Q: What does DFT-PBEsol give for B2 AlRu [Pm-3m]?
A: The K_0 is 221 GPa.
When it is measured, the bulk modulus is 208 GPa.

Q: What does DFT-r2SCAN give for FePdNiPt [P4/mmm, #123] (+1.2% biaxial strain in the (001) plane)?
A: The near-Fermi-level density of states (DOS, window half-width ≈ 0.2 eV) is 0.582 states/eV per atom, the spin polarisation of the electronic states near the Fermi level is -48.24 % and the largest on-site spin moment is 3.336 μB.

Q: What does HSEsol give for ordered SnS₁.₂₅Se₀.₇₅ [Pm, #6] (Pm order with 46% unlike pairs)?
A: The computed E_g (direct) is 1.542 eV.
Measurements on SnS1.25Se0.75 (alloy, P-3m1) find an optical gap of 1.71 eV (300 K, piezoreflectance).

Q: What does DFT-PBEsol give for Co₃Ni₂Cu₃Al₈ [Pmm2, #25] (at 5 GPa)?
A: The computed band-gap energy is 0.00 eV.

Task: estimate the DFT-PBE result for OsAgS3 [R3c] (+2% biaxial strain in the (0001) plane, other dimensions held).
Answer: avg. NN distance r_NN 2.375 Å, shortest center-to-vertex distance in the Ag coordination polyhedron 2.562 Å and longest Ag bond length in the first coordination shell 2.642 Å

Q: What does WC give for Hf [Fm3̄m, #225]?
A: The near-Fermi-level density of states (DOS, window half-width ≈ 0.2 eV) is 1.448 states/eV per atom, the ⟨v_F⟩ is 4.687 10⁵ m/s, the G_H is 46.97 GPa, the E_Hill is 123.3 GPa, the elastic stiffness c11 is 146.5 GPa and the elastic stiffness c12 is 91.32 GPa.
Experimentally, Hf (P63/mmc) has a shear modulus of 54.7 GPa (298 K, ultrasonic interferometry). Experimentally, Hf (hexagonal, P63/mmc) has a Young's modulus of 138 GPa (298 K).

Q: What does DFT-PBE give for RbCaBr₂I [Pmma, #51] (+2.4% uniaxial strain along [001])?
A: The longest Rb bond length in the first coordination shell is 4.301 Å and the mean lateral strain ε_lat is -0.706 %.

Q: What does HSE06@PBE give for a sheet of Hf2SSe3?
A: The computed band-gap energy is 1.29 eV.

Q: What does HSE06@PBE give for a sheet of WMoSe4 (+2.4% uniaxial strain along a shortest lattice vector, other dimensions held)?
A: The computed E_g (direct) is 1.979 eV.

Q: What does DFT-PBEsol give for rock-salt HfN [Fm3̄m, #225]?
A: The cell parameter a is 4.507 Å, the crystal density is 13.97 g cm⁻³, the avg. NN distance r_NN is 2.253 Å, the shortest center-to-vertex distance in the N coordination polyhedron is 2.253 Å and the longest N bond length in the first coordination shell is 2.253 Å.
When it is measured, a = 4.525 Å and the density is 14 g/cm³.

Q: What does MACE-MPA-0 (machine-learned potential) give for CaAu₂ZrSe₄ [I4̄m2, #119]?
A: The formation enthalpy is -0.81 eV per atom.

Q: What does HSE06@PBE give for monoclinic In₂Ge₂O₇ (at 6 GPa)?
A: The computed band-gap energy is 3.72 eV.
As measured, In2Ge2O7 (C2/m) at ambient pressure has a band gap of 4.43 eV.

Task: estimate the mBJ result for Th2N2S [I4/mmm].
Answer: electron effective mass 1.22 m_e

Task: estimate the MACE-MPA-0 (machine-learned potential) result for YInAlN₃ [P3m1, #156].
Answer: mean atomic volume 12.1 Å³/atom

Q: What does SCAN give for WTiO₄ [I4̄m2, #119] (+2% biaxial strain in the (001) plane)?
A: The near-Fermi-level density of states (DOS, window half-width ≈ 0.2 eV) is 0.396 states/eV per atom.

Task: estimate the GFN1-xTB (tight binding) result for NbW2MoSe8 [Pmm2] (-2% uniaxial strain along [001]).
Answer: mean atomic volume 18.4 Å³/atom

Task: estimate the DFT-HSE06 result for MgZnSeTe [Pmm2] (+1% biaxial strain in the (001) plane).
Answer: computed band-gap energy 2.24 eV

Task: estimate the rSCAN result for In₅GaAl₂N₆Sb₂ [Pm, #6].
Answer: near-Fermi-level density of states (DOS, window half-width ≈ 0.4 eV) 0.134 states/eV per atom

Task: estimate the DFT-PBEsol result for ordered W₀.₅Mo₀.₅N [P3m1, #156].
Answer: near-Fermi-level density of states (DOS, window half-width ≈ 0.2 eV) 0.338 states/eV per atom

Q: What does DFT (LDA) give for YAl₄BN₆ [P3m1, #156]?
A: The electron effective mass is 1.57 m_e.

Task: estimate the r2SCAN+D3(BJ) result for AlB7N8 [Imm2].
Answer: mean atomic volume 9.7 Å³/atom

Task: estimate the DFT-PBEsol result for W3TeO12 [Pmm2].
Answer: mean atomic volume 13.7 Å³/atom

Q: What does DFT-PBE give for SrAl2TiO6 [P4/mmm]?
A: The K_0 is 184 GPa.

Q: What does DFT-HSE06 give for ordered Ge₀.₂₅Si₀.₇₅O₂ [Immm, #71]?
A: The computed band-gap energy is 5.43 eV.

Q: What does DFT-PBE give for PrLaNi5Ga [Cmcm]?
A: The formation enthalpy is -0.29 eV per atom.

Q: What does PET-OMat-S (machine-learned potential) give for PtPdAuIn [Pmm2, #25] (+1% biaxial strain in the (001) plane)?
A: The strain-induced change in total energy is 2.022 meV atom⁻¹ and the average in-plane stress (σ_xx + σ_yy)/2 (tensile > 0) is 1.887 GPa.

Q: What does rev-vdW-DF2 give for LiCl [Fm3̄m, #225] (at 3 GPa)?
A: The computed E_g (direct) is 6.906 eV.
In the lab, LiCl (rock salt, Fm-3m) at ambient pressure shows a band gap of 9.4 eV (mostly low-temperature values).

Task: estimate the DFT-r2SCAN result for SnAg₂Cd [Fm3̄m, #225] (at 12 GPa).
Answer: computed band-gap energy 0.00 eV

Task: estimate the DFT (LDA) result for Zn₂SnTe₃ [P3m1, #156] (remark: doubtful: the gap is so narrow that the bands may be inverted).
Answer: hole effective mass (harmonic mean over directions) 0.319 m_e

Q: What does LDA (VWN) give for MnFe₂Ni₉ [P4/mmm, #123]?
A: The magnetic moment per atom is 1.18 μ_B/atom.

Q: What does PBEsol+U give for B2 ScAg [Pm3̄m, #221] (remark: without LO-TO splitting)?
A: The ω_max(Γ) is 167 1/cm.

Q: What does PET-OMat-S (machine-learned potential) give for Al2AsBi [P3m1]?
A: The G_H is 26.21 GPa, the E_Hill is 66.57 GPa, the elastic stiffness c11 is 83.25 GPa, the elastic stiffness c12 is 32.19 GPa, the elastic stiffness c13 is 26.21 GPa and the elastic stiffness c33 is 99.02 GPa.